{"formula": "Bi2O2ICl", "sg": "Pmn21", "xc": "r2SCAN meta-GGA", "remark": "doubtful: it includes the strain energy of another functional's geometry", "heat of formation [eV per atom]": -1.15}
{"formula": "TiMoN2", "sg": "P63/mmc", "case": "-2% biaxial strain in the (0001) plane", "xc": "DFT (PBEsol)", "lattice parameter a [angstrom]": 2.777, "c [angstrom]": 11.18, "mass per unit volume [g cm⁻³]": 7.644, "average distance from each atom to its closest neighbor [angstrom]": 2.117, "minimum first-shell coordination distance d_min of Ti [angstrom]": 2.106, "maximum first-shell bond length around titanium [angstrom]": 2.106}
{"formula": "zinc-blende GaAs", "sg": "F-43m", "case": "+1.6% uniaxial strain along [110], other dimensions held", "xc": "GFN1-xTB (tight binding)", "lowest optical phonon frequency at Γ (imaginary shown as negative) [cm^-1]": 203.4}
{"formula": "rock-salt InN", "sg": "Fm-3m", "xc": "DFT-LDA", "V/N [Å³/atom]": 12.5, "experiment": "InN (P63mc): volume 15.39 Å³/atom (diffraction)"}
{"formula": "RbAu4In2", "sg": "I4/mcm", "case": "+0.8% uniaxial strain along [001]", "xc": "r2SCAN meta-GGA", "lattice parameter a [angstrom]": 8.952, "c [angstrom]": 8.331, "mass per unit volume [g cm⁻³]": 10.97, "average distance from each atom to its closest neighbor [angstrom]": 2.866, "minimum first-shell coordination distance d_min of In [angstrom]": 2.795, "maximum first-shell bond length around indium [angstrom]": 2.963, "experiment": "unstrained RbAu4In2 (I4/mcm): a = 8.835, c = 8.274 Å (293 K, diffraction)"}
{"formula": "Hf4CN3", "sg": "Cmmm", "case": "-1.5% uniaxial strain along [010]", "xc": "DFT (PBEsol)", "V/N [Å³/atom]": 11.4}
{"formula": "IrPtCo2Cu2", "sg": "P3m1", "case": "+1.5% uniaxial strain along [0001], other dimensions held", "xc": "DFT (PBEsol)", "near-Fermi-level density of states (DOS, window half-width ≈ 0.4 eV) [states/eV per atom]": 1.022, "spin polarization P close to the Fermi level [%]": -46.04, "maximum spin magnetic moment on a single atom [Bohr magnetons]": 1.758, "total energy per atom referenced to zero strain [meV per atom]": 3.105, "uniaxial stress (tension positive) [GPa]": 5.371}
{"formula": "CaPd2P2", "sg": "I4/mmm", "case": "+3% biaxial strain in the (001) plane", "xc": "PET-OMat-S (machine-learned potential)", "total energy per atom referenced to zero strain [meV per atom]": 12.20, "mean biaxial stress (tension positive) [GPa]": 3.646}
{"formula": "ZrSiO4", "sg": "P2_12_12", "case": "on the lattice of GeSiO4", "xc": "r2SCAN+rVV10", "calculated lowest direct band-gap energy E_dir [eV]": 3.966}
{"formula": "Sr2CaO3", "sg": "P-3m1", "xc": "WC+SOC", "harmonic mean of the directional hole effective masses [m_0]": 0.878}
{"formula": "FeCoPt", "sg": "Imm2", "case": "+2% uniaxial strain along [010]", "xc": "RPBE", "total magnetic moment per atom [μ_B/atom]": 1.61}
{"formula": "ordered Hg0.4Mg0.6S0.8Se0.2", "sg": "R3m", "case": "+2% biaxial strain in the (0001) plane", "xc": "DFT (PBEsol)", "remark": "doubtful: the gap is so narrow that the bands may be inverted", "harmonic mean of the directional hole effective masses [m_0]": 0.168}